[HSE06@PBE] ordered Mg₀.₇₅Zn₀.₂₅Se (space group P4̄3m): calculated E_g = 2.98 eV
[MEAM (force field)] Ag (space group R-3m): V/N = 16.9 Å3/atom [observed: Ag (Fm-3m): volume = 16.87 Å³/atom (diffraction)]
[PBE+D3(BJ)] Sb2Se3 (space group Pnma), sheet, 2 layers: energy of cleavage = 0.56 J m⁻²
[LDA] Au₄O₃S₃ (space group C2), (100)-oriented surface, 17.1 Å thick film: ionisation energy = 6.05 eV
[LDA] PbGa₂GeTe₂ (space group C2/m), 2D form, N = 2 layers: mean density of states in a window of roughly ±0.2 eV centred on E_F = 0.054 states/eV per atom
[PBE] Cs₃HBr₂ (space group P6̄m2), (112̄0)-oriented surface, 9.8 Å thick film: surface energy σ = 0.13 J m⁻²
[WC] Li₂MgBi (space group P4/mmm) (remark: doubtful: it includes the strain energy of another functional's geometry): E_mix (ref. LiBi and LiMg, both P4/mmm) = -139.4 meV per atom
[PBEsol] NaCl-type InTe, (110)-oriented surface, 4.4 Å thick film: average nearest-neighbor distance = 2.932 angstrom, film thickness t from the outermost nuclear positions = 2.800 angstrom, separation of the closest pair of atoms = 2.932 angstrom